wurtzite zinc telluride in P6₃mc, biaxially strained by -2.4% in the (101̄0) plane by PBEsol (remark: without LO-TO splitting) -> highest phonon wavenumber at q = 0 (without LO–TO splitting) 194 cm⁻¹; vs measured: unstrained ZnTe (zinc blende, F-43m): highest zone-centre phonon = 177 cm⁻¹ (single crystal, 300 K, off-resonance Raman)
orthorhombic Al1 As3 Ga1 In1 in C222₁ by PBEsol -> formation energy per atom -0.31 eV per atom
tetragonal B2 C1 Rh2 Y1 in I4/mmm by PBEsol -> intrinsic resistivity at 300 K 16.8 μΩ·cm
LiCd2AlSe4 in I-4, at 2 GPa by DD-r2SCANH -> calculated direct gap E_g,dir 3.365 eV
MgCd3Zr4Zn4 in I4mm by PBEsol -> bulk elastic modulus 84 GPa
monoclinic Ga4 In1 P3 Sb2 in Cm by PBEsol -> bulk elastic modulus 65 GPa
tetragonal At4 Ca4 Cl1 F3 in I4̄2m by r2SCAN+D3(BJ) -> formation energy per atom -2.83 eV per atom
Cr6AlSi in P4/mmm by PET-OMat-S (machine-learned potential) (remark: without LO-TO splitting) -> highest phonon wavenumber at q = 0 (without LO–TO splitting) 393 cm⁻¹
rhombohedral barium stannate (BaSnO₃) in R3̄ by PBEsol -> atomic volume 16.0 A^3/atom; vs measured: BaSnO3 (Pm-3m): volume = 13.87 Å³/atom (diffraction)
rhombohedral Si3 Sn1 in R3m, biaxially strained by +0.8% in the (0001) plane by PBEsol on HSE06 bands with spin–orbit coupling -> electron mobility perpendicular to the strained plane at room temperature 319.6 cm2/V·s
hexagonal Ag2 Se1 Te1 Tl2 in P6̄m2 by LDA (remark: doubtful: the k-points may have missed a band edge, or a crossing of bands) -> calculated direct gap E_g,dir 0.479 eV
rhombohedral Ni2 O6 Ti1 Zr1 in R3 by PET-OMat-S (machine-learned potential) -> Hill-averaged shear modulus G_H 76.59 GPa, Hill-averaged Young's modulus 198.2 GPa, highest Gamma-point phonon wavenumber of the calculated cell 660.0 cm⁻¹, mixing energy relative to NiTiO₃ and NiZrO₃ in the R3̄ structure 1.588 meV/atom, Poisson's ratio from the Hill-averaged bulk and shear moduli 0.294, v_L (polycrystal) 7.019 km s⁻¹